DFT results

Task: estimate the PET-OMat-S (machine-learned potential) result for NiAs-type SnCu (space group P6$_3$/mmc) (uniaxially strained by -4.5% along [0001]).
Answer: V/N 19.1 Å³ per atom
Measurements on unstrained SnCu (P63/mmc) find a volume of 19.33 Å³/atom (diffraction).

Task: estimate the r2SCAN result for WSO$_6$ (space group P4mm).
Answer: V/N 12.1 Å³ per atom

Q: What does PBE give for Fe$_7$Ni (space group Im-3m)?
A: The V/N is 11.6 Å³ per atom.

Q: What does PBEsol give for TaCuAl (space group Amm2) (at 2 GPa)?
A: The V/N is 14.0 Å³ per atom.

Task: estimate the PBEsol result for C$_2$Si (space group P3m1).
Answer: V/N 8.9 Å³ per atom

Task: estimate the MS2 result for tellurium (space group Pm-3m) (+0.75% (110) biaxial strain).
Answer: V/N 30.9 Å³ per atom
As measured, unstrained Te (P3121) has a volume of 33.99 Å³/atom (diffraction).

Task: estimate the PBE+D3(BJ) result for WMoS4 (space group P-6m2) (-1.5% biaxial strain in the (0001) plane).
Answer: V/N 16.9 Å³ per atom

Q: What does CHGNet 0.3.0 (machine-learned potential) give for WMoO$_6$ (space group P42$_1$2) (remark: doubtful)?
A: The V/N is 14.5 Å³ per atom.

Task: estimate the r2SCAN result for magnesia (uniaxially strained by -1.6% along [111]).
Answer: V/N 9.1 Å³ per atom
In experiments on unstrained MgO (Fm-3m), the volume is 9.28 Å³/atom (77 K, diffraction).

Q: What does AM05 give for BaRu$_2$P$_2$ (space group I4/mmm)?
A: The V/N is 19.3 Å³ per atom.

Task: estimate the rigid-ion Morse (force field) result for iron(III) oxide (space group R-3c) (+1.5% (10-10) biaxial strain).
Answer: V/N 9.7 Å³ per atom
Measurements on unstrained Fe2O3 (C2/c) find a volume of 10.07 Å³/atom (293 K, diffraction).

Q: What does PET-OMAD-S (machine-learned potential) give for HfZrCN (space group P3m1)?
A: The V/N is 12.4 Å³ per atom.

Q: What does r2SCAN give for Zr$_3$Sn$_3$N$_8$ (space group R3)?
A: The V/N is 15.5 Å³ per atom.

Q: What does LDA give for gallium antimonide?
A: The V/N is 27.8 Å³ per atom.

Task: estimate the MACE-MPA-0 (machine-learned potential) result for Al$_2$PAs (space group R-3m).
Answer: V/N 17.2 Å³ per atom

Task: estimate the PBE+U result for Ag$_2$CrNiO$_4$ (space group C2/c).
Answer: V/N 12.3 Å³ per atom

Task: estimate the SCAN result for SnHgSeTe (space group Pmm2).
Answer: V/N 28.5 Å³ per atom

Task: estimate the LDA result for MnFePtNi (space group Cmmm) (at 1.5 GPa).
Answer: V/N 11.5 Å³ per atom

Q: What does revTPSS give for TiV$_4$Si$_3$ (space group I4/mcm)?
A: The V/N is 13.1 Å³ per atom.

Task: estimate the LDA result for PtPdSi$_2$ (space group P2$_1$/m).
Answer: V/N 14.6 Å³ per atom

Task: estimate the PBE result for KLaBiTaO$_6$ (space group P4mm).
Answer: V/N 16.6 Å³ per atom

Task: estimate the PET-MAD-S 1.6 (machine-learned potential) result for Sc$_3$GaN$_4$ (space group Pmmm).
Answer: V/N 10.9 Å³ per atom

Task: estimate the EAM (force field) result for PdCo2 (space group P-3m1).
Answer: V/N 12.6 Å³ per atom

Q: What does r²SCAN+rVV10 give for LiSbO$_2$ (space group P3m1) (at 2 GPa) (remark: doubtful: it relaxed to a cell whose proportions differ from the given one's by over 8%)?
A: The V/N is 14.9 Å³ per atom.

Task: estimate the PBE result for Cr$_3$Mo$_3$CN$_5$ (space group P3m1).
Answer: V/N 9.6 Å³ per atom

Q: What does MACE-MPA-0 (machine-learned potential) give for Cr6RuIrN2 (space group P4/mmm) (+1% biaxial strain in the (001) plane)?
A: The V/N is 11.0 Å³ per atom.

Q: What does MACE-MPA-0+D3(BJ) (machine-learned potential) give for Cu$_2$WS$_2$Se$_2$ (space group Fmm2)?
A: The V/N is 22.1 Å³ per atom.

Task: estimate the PBEsol result for LaCuCoGe$_2$ (space group I-4m2).
Answer: V/N 17.2 Å³ per atom

Task: estimate the PBE result for Sr$_2$ScTaO$_6$ (space group P4/mmm).
Answer: V/N 13.5 Å³ per atom

Q: What does PET-OMat-S (machine-learned potential) give for Mn$_3$S$_2$Se (space group I-4m2) (remark: not the ground state)?
A: The V/N is 23.7 Å³ per atom.

Task: estimate the PBE result for NiMnFe<sub>2</sub>B<sub>2</sub> (space group Fmm2).
Answer: V/N 9.1 Å³ per atom

Q: What does LDA give for titania-II (-2% (100) biaxial strain)?
A: The V/N is 9.7 Å³ per atom.
Experiment gives unstrained TiO2 (P42/mnm) a volume of 10.39 Å³/atom (diffraction).